Computed values

formula, space group, system, functional, remark, result, measured
TaSn2Se6, "P-3m1, #164", -, rev-vdW-DF2, -, density of states within about 0.4 eV of the Fermi energy 0.256 states/eV per atom, -
TaNb3Mo2, "P-3m1, #164", -, DFT-LDA, doubtful: it includes the strain energy of another functional's geometry, ΔE_mix vs. Pm-3m TaNb and Pm-3m NbMo 5.491 meV atom⁻¹, -
Ta2C, R-3m, "(11-20) surface, 6.2 Å film", DFT (PBEsol), -, average nearest-neighbor distance 2.103 Å; height difference between the highest and lowest nuclei in the film 4.535 Å; shortest interatomic distance d_min 2.074 Å, -
TaWMo2Se8, "Pmm2, #25", "V_Se (q = 0) (site 1 of 4), calculated in a cell of 24 atoms", GFN1-xTB (tight binding), -, density of states within about 0.4 eV of the Fermi energy 0.318 states/eV per atom, -
TiSiC2, "P3m1, #156", "C_Si (q = 0) (site 2 of 2), calculated in a cell of 32 atoms", HSEsol, -, computed widest DOS gap near the Fermi level E_F 1.520 eV; computed HOMO-LUMO gap 1.520 eV, -
Pb2HfTiO6, "I4/m, #87", -, DFT (PBEsol), doubtful, conduction-band effective mass 0.83 m0, -
molybdic anhydride-II, "P21/m, #11", "P_O (site 2 of 3), 1 out of 24", rVV10, "doubtful: the moment doesn't fit the electron count, so bands are partly filled on this k-mesh", net μ_spin per cell 0.760 Bohr magnetons; maximum local spin moment 0.060 Bohr magnetons, -
Bi3Te2Se, "P3m1, #156", "Br_Se (site 1 of 2), 1 out of 6", DFT-LDA, doubtful, net μ_spin per cell 0.000 Bohr magnetons; maximum local spin moment 0.000 Bohr magnetons, -
Pt3Zn3Al2, "Pm, #6", "Pt_Al (q = 0) (13-fold site), relative to the pure elements, supercell of 32 atoms", PET-MAD-S 1.6 (machine-learned potential), -, energy of formation 0.55 eV, -
pyrite-type silicon diphosphide (001), -, 5.7 Å thick film, DFT (PBE), -, density of states within about 0.2 eV of the Fermi energy 0.072 states/eV per atom, -
Sn2Si4C5Ge, "Cm, #8", -, DFT (PBEsol), -, density of states within about 0.4 eV of the Fermi energy 0.109 states/eV per atom, -
CoPt2NiAl4, Amm2, "neutral Co-on-Al antisite (site 1 of 2), under +1.5% of biaxial strain in the (001) plane (on the ordered crystal's own axes), 32-atom cell, from the pure elements", r2SCAN meta-GGA, doubtful: it includes the strain energy of another functional's geometry, energy of formation 0.68 eV, -
Hf2TiC2O (110), "I4/mmm, #139", 9.1 Å thick film, DFT (PBEsol), -, average nearest-neighbor distance 2.142 Å; height difference between the highest and lowest nuclei in the film 6.924 Å; shortest interatomic distance d_min 2.032 Å, -
cubic strontium titanium trioxide, -, -, revTPSS, -, computed E_gap 1.90 eV, band gap 3.2 eV (298 K)
zincblende cadmium(II) selenide (110), "F-43m, #216", 10.8 Å thick film, HSE06@PBE, -, conduction band minimum below the vacuum level 4.16 eV, "CdSe (hexagonal, P63mc): electron affinity 4.95 eV"
PbSn2SSe2, "P-3m1, #164", "V_Sn (q = 0), relative to the pure elements, supercell of 24 atoms", WC, doubtful: it includes the strain energy of another functional's geometry, energy of formation 1.16 eV, -
CdZnNBr (11-20), "R3m, #160", 3.5 Å thick film, SCAN, -, conduction band minimum below the vacuum level 4.10 eV, -
W3Mo5N8, "Cm, #8", -, r2SCAN meta-GGA, -, cell parameter a 10.03 Å; lattice parameter b 5.719 Å; cell parameter along the c axis 5.642 Å, -
SnP2S6, "R3, #146", -, PBE+D3(BJ), -, cell parameter a 5.987 Å; cell parameter along the c axis 19.15 Å; density 3.126 g/cm^3; average nearest-neighbor distance 2.094 Å; average layer-to-layer distance 6.384 Å, "a = 5.999, c = 19.424 Å (layered rhombohedral R3, hexagonal setting)"
CdZnCl2Br2, "Cm, #8", "2D form, 2-layer slab", r²SCAN+D3(BJ), -, valence band maximum below the vacuum level 7.55 eV, -
CdHg2Zn2Te5 (010), "Cm, #8", 4.4 Å thick film, DFT (PBE), -, computed E_gap 2.24 eV, -
NaCl-type lithium hydride (110), -, 12.6 Å thick film, rSCAN, -, conduction band minimum below the vacuum level 1.12 eV, -
InSb (indium monoantimonide), -, "(110)-oriented slab, thickness ~9 Å, As replacing the outermost Sb atoms", DFT (PBEsol), -, conduction band minimum below the vacuum level 4.22 eV, -
Sc3AlN4 (11-20), "R-3m, #166", 4.7 Å thick film, r2SCAN meta-GGA, -, surface energy per unit area 3.17 J/m2, -